Simulation summary

Formula; Space group; Case; Method; Remark; Result; experimental value
CoRh3Sb4P4; P1; on the lattice of CoRh3As4P4; DFT (r2SCAN); -; "⟨d_NN⟩ 2.285 angstrom; average nearest-neighbor distance at the 4-coordinate Sb site 2.505 angstrom"; -
Sr2MgNbO6; No. 12; -3% biaxial strain in the (001) plane; DFT (r2SCAN); -; "maximum distance from Nb to its first-shell neighbors 1.966 angstrom; ε_⊥ (normal to the (001) plane) 2.471 %"; -
Fe7AlN2; No. 123; on the lattice of Fe7InN2; PBEsol+DMFT; -; "maximum dynamically screened moment of a d shell in the paramagnetic state 2.778 μB; largest instantaneous d-electron local moment 2.926 μB"; -
NiNb2O6; No. 136; -; hybrid DFT (HSE06); -; "largest atomic spin magnetic moment 1.731 μB; energy relative to the Cmmm ordering -37.77 meV/atom"; -
Pd2AuTe6; P-31m; -; PET-OMat-S (machine-learned potential); -; ΔE_f -0.27 eV/atom; -
Mo2Ti3Hf2N7; No. 160; -; DFT (r2SCAN); -; calculated band gap 0.00 eV; -
ordered Si0.2Ge0.8; No. 166; +2% biaxial strain in the (11-20) plane; DFT (r2SCAN); -; "strain-induced change in total energy 8.902 meV/atom; direction-averaged in-plane stress σ_ip (positive for tension) 3.361 GPa"; -
MgFeIrSn; No. 216; -; MACE-MPA-0 (machine-learned potential); doubtful: the cell is unstable against strain in DFT; "modulus of rigidity (Hill average) 37.65 GPa; polycrystalline Young's modulus (Hill) 102.9 GPa; second-order elastic constant C11 144.7 GPa; second-order elastic constant C12 121.1 GPa; second-order elastic constant C44 77.60 GPa; Poisson's ratio (Voigt–Reuss–Hill average) 0.367"; -
IrPtNi3Al5; P4mm; -; DFT (LDA); -; D(E) averaged from about 0.2 eV below to about 0.2 eV above E_F 0.336 states/eV per atom; -
CaGeAs2; No. 122; -; DFT (r2SCAN); -; ΔE_f -0.61 eV/atom; -
Na2SnBrI3; No. 107; at 3 GPa; PBEsol+D3(BJ); -; calculated lowest direct bandgap 0.405 eV; -
C10H8Br2Fe; No. 4; at 2 GPa; rVV10; -; min. optical phonon freq. at Γ (imag. as negative) 40.64 cm⁻¹; -
HfRe2S3Se2Te; No. 8; -0.8% biaxial strain in the (001) plane; PBE0; doubtful: the step to a band edge, which was taken from another method's bands, may not hold here; calculated lowest direct bandgap 2.097 eV; -
MgAl2SnO6; No. 146; -; SevenNet-l3i5 (machine-learned potential); -; "modulus of rigidity (Hill average) 98.46 GPa; polycrystalline Young's modulus (Hill) 249.8 GPa; second-order elastic constant C11 346.9 GPa; second-order elastic constant C12 138.9 GPa; second-order elastic constant C13 91.47 GPa; second-order elastic constant C33 293.4 GPa"; -
Mo3WTe2S2Se4; No. 6; -; M11-L; -; calculated lowest direct bandgap 0.515 eV; -
Ag3AuHg2O8; No. 2; +1% uniaxial strain along [100]; DFT (r2SCAN); -; electron effective mass 2.62 m_e; -
La3Co2NiSn3; P-62m; -; DFT (r2SCAN); -; ΔE_f -0.44 eV/atom; -
CdCr2VO6; No. 146; -; hybrid DFT (HSE06); -; largest atomic spin magnetic moment 2.898 μB; -
CuSn5Sb4; No. 139; -; DFT (r2SCAN); -; ΔE_f 0.13 eV/atom; -
SnCl2F; No. 139; at 6 GPa; PBEsol+D3(BJ); doubtful: the cell isn't fully relaxed; volume 25.9 Å^3/atom; -
Zr5NbC2As2; Amm2; -; TM; doubtful; D(E) averaged from about 0.2 eV below to about 0.2 eV above E_F 0.374 states/eV per atom; -
NiSi; No. 59; -; DFT (r2SCAN); -; "R(589 nm) 51.88 %; refractive index at 589 nm 3.351; imaginary part of the refractive index at 589 nm 2.988; refractive index at 193 nm 1.877; imaginary part of the refractive index at 193 nm 2.662"; NiSi (Pnma): refractive index = 2.599 (at 619.9 nm, polycrystalline film)
NbO; P4/nmm; -; DFT (r2SCAN); -; "D(E) averaged from about 0.2 eV below to about 0.2 eV above E_F 0.706 states/eV per atom; mean Fermi velocity ⟨v_F⟩ 3.351 10⁵ m/s"; -
Mg6Rh2Pt; No. 164; +2% biaxial strain in the (0001) plane; DFT (r2SCAN); -; "R(589 nm) 53.77 %; refractive index at 589 nm 2.256; imaginary part of the refractive index at 589 nm 2.986; imaginary part of the refractive index at 193 nm 1.585"; -
Zn6MnO8; No. 225; -; vdW-DF2; -; "hole effective mass (harmonic mean over directions) 0.952 m_e; largest atomic spin magnetic moment 2.693 μB"; -
Si2H6Zn; No. 14; -; optB88-vdW; -; calculated band gap 2.50 eV; -
Cu7PtAu; No. 44; +1.6% biaxial strain in the (100) plane; DFT-PBEsol; -; volume 12.7 Å^3/atom; -
CuAuSn6; No. 148; -; HISS; -; calculated band gap 0.00 eV; -
BeCd5S6; No. 156; -; SevenNet-l3i5 (machine-learned potential); -; "second-order elastic constant C11 52.26 GPa; second-order elastic constant C12 60.56 GPa; second-order elastic constant C13 41.91 GPa; second-order elastic constant C33 106.0 GPa; second-order elastic constant C44 11.95 GPa"; -
cubic antiperovskite Ca3GeO; Pm-3m; at 4 GPa; LAK; -; calculated lowest direct bandgap 0.184 eV; Ca3GeO (Imma): optical gap = 0.8 eV (from a Tauc plot for a direct gap, at room temperature, by diffuse reflectance, on a pressed powder)
Ti2Au2AlGa; No. 115; -; hybrid DFT (HSE06); -; volume 18.4 Å^3/atom; -
PtTl2F6; P-3m1; -; hybrid DFT (HSE06); -; calculated band gap 3.87 eV; -